{"formula": "Fe4IrAl5", "sg": "P4/mmm", "xc": "MS-B86bl", "net moment [μB per atom]": 0.25}
{"formula": "Ir2CrTe4", "sg": "C2/m, #12", "xc": "HSE12s", "net moment [μB per atom]": 0.60}
{"formula": "Heusler NbCo2Al", "sg": "Fm-3m", "case": "-0.5% uniaxial strain along [001]", "observed": "unstrained NbCo2Al (Fm-3m): saturation moment per atom = 0.338 μB (at 4.2 or 5 K)", "xc": "LDA+SOC", "net moment [μB per atom]": 0.43}
{"formula": "D03 Fe3Ge", "case": "FM", "observed": "Fe3Ge (Fm-3m): saturation moment per atom = 1.323 μB (saturation magnetisation)", "xc": "DFT (LDA)", "net moment [μB per atom]": 1.28}